Compound, Symmetry, Case, Theory, Remark, Result, lab value
trigonal Ti2Co2NiSi4, "P-3m1, no. 164", -, HSE06 hybrid DFT, -, bulk modulus 178 GPa, -
Au5Ga2Ge2, C2/m, "(100) surface, 10.7 Å film", HSE06 hybrid DFT, -, calculated band gap 0.00 eV, -
WRuO4, Cmmm, "(100) surface, 13.5 Å film", r2SCAN meta-GGA, -, mean distance to the nearest neighbour 1.919 Å; distance between the film's outermost nuclei 13.39 Å; shortest distance between two atoms 1.789 Å, -
hexagonal ScAuIn (11-20), "P-6m2, no. 187", 11.6 Å film, HISS, -, work function 4.29 eV, -
trigonal Hf4ZrS9Te, "P3m1, no. 156", "neutral hafnium vacancy (site 1 of 4), 45-atom cell", r2SCAN+D3(BJ), -, mean outward shift of the defect site's first shell of neighbours 0.072 Å; largest shift of a host atom 0.726 Å, -
monoclinic Pt2ZnAu, "C2/c, no. 15", -, HSE06 hybrid DFT, -, formation energy -0.28 eV/atom, -
tetragonal BaCu2O2, "I41/amd, no. 141", "barium-site strontium, 1 in 6", r2SCAN meta-GGA, -, lattice constant a 5.684 Å; lattice constant c 10.01 Å; mean distance from the doped site to its 6 nearest neighbours 2.634 Å; change in volume per atom -1.917 %, -
tetragonal Al5P2Sb3, "I-4m2, no. 119", "phosphorus-site oxygen, 1 in 10", mTASK, -, net spin moment of the cell 0.998 μB, -
beta-RbCrCl3, -, -, r2SCAN meta-GGA, not the ground state, largest spin moment on one atom 3.585 μB, -
rhombohedral Cd4HgSe5 (11-20), "R3m, no. 160", 8.6 Å film, DFT-LDA, -, electron affinity 4.67 eV, -
CaAu7, Fm-3m, -, rVV10, -, density of states within about 0.4 eV of the Fermi level 0.339 states/eV per atom, -
orthorhombic Cs2CdTe2, "Ibam, no. 72", -, r2SCAN meta-GGA, -, formation energy -1.10 eV/atom, -
monoclinic SrCa5S6, "C2/m, no. 12", -, DFT (PBEsol), -, volume 23.1 Å³/atom, -
trigonal Th2N2S (11-20), "P-3m1, no. 164", 15.9 Å film, r2SCAN+SOC, -, electron affinity 1.98 eV, -
D03 Fe3Ga, "Fm-3m, no. 225", -, r2SCAN meta-GGA, -, spin polarisation near the Fermi level -55.61 %; largest spin moment on one atom 2.719 μB, "ordered moment 2.18 μB (for Fe, 298 K, site D)"
hexagonal CsZnAs (11-20), "P-6m2, no. 187", 6.3 Å film, r2SCAN meta-GGA, -, surface energy 0.35 J/m2, -
monoclinic SbSe2, "C2/m, no. 12", -, r2SCAN+D3(BJ), -, calculated band gap 0.89 eV, -
orthorhombic AgGaTeSe, "I212121, no. 24", -, AM05, -, volume 28.0 Å³/atom, -
trigonal Ti6AuAs2, "P31m, no. 157", "neutral titanium-on-arsenic antisite defect, 27-atom cell, from the pure elements", r2SCAN-L, doubtful: it includes the strain energy of another functional's geometry, formation energy 3.58 eV, -
monoclinic CsKNa2Te2, "P21/m, no. 11", -, B1WC, -, calculated band gap 2.77 eV, -
monoclinic Ga3AlN3P, "Pm, no. 6", "nitrogen-site silicon (site 1 of 3), 1 in 12", HSE06 hybrid DFT, -, calculated widest gap near the Fermi level 0.418 eV; calculated gap between filled and empty levels 0.418 eV; net spin moment of the cell 1 μB; largest spin moment on one atom 0.222 μB, -
orthorhombic CsRb4I5, "Immm, no. 71", "iodine-site selenium (site 1 of 3), 1 in 15", DFT (PBEsol), doubtful: two programs disagree under PBEsol, largest spin moment on one atom 0.802 μB, -
ZrFe4Si2, P42/mnm, -, HSE06 hybrid DFT, doubtful: it includes the strain energy of another functional's geometry, formation energy -0.21 eV/atom, -
tetragonal WPt3, "I4/mmm, no. 139", -, SOGGA, -, density of states within about 0.4 eV of the Fermi level 0.655 states/eV per atom, -
AsP, -, "arsenic-site germanium in a sheet, 25% Ge", r2SCAN meta-GGA, -, calculated gap between filled and empty levels 0.000 eV, -
tetragonal Mo2Pd3, "I4/mmm, no. 139", -, DFT-LDA, -, calculated band gap 0.00 eV, -
trigonal CaCu6Sb4, "P3, no. 143", "neutral native antimony interstitial, 33-atom cell, from the pure elements", r2SCAN meta-GGA, -, formation energy 2.36 eV, -
monoclinic GeO2, "C2/c, no. 15", -, HSE06 hybrid DFT, -, calculated band gap 5.15 eV, "GeO2 (rutile, P42/mnm): band gap 4.68 eV (10 K, optical absorption)"
monoclinic In3Ga3AsP5, "Pm, no. 6", -, HSE06 hybrid DFT, -, calculated band gap 1.73 eV, -
monoclinic Mg2Ga2Al3 (100), "C2/m, no. 12", 9.4 Å film, HSE06 hybrid DFT, -, calculated band gap 0.00 eV, -
orthorhombic LaYO3, Pnma, "Ca substituting for Y, 1 in 8", HSE06 hybrid DFT, "doubtful: the k-mesh, or the interpolation on it, may be too coarse", calculated widest gap near the Fermi level 6.131 eV; calculated gap between filled and empty levels 0.000 eV, -
hexagonal Mo2GaB, "P63/mmc, no. 194", -, DFT (PBEsol), -, lowest optical phonon at the zone centre (negative if imaginary) 92.41 cm⁻¹, -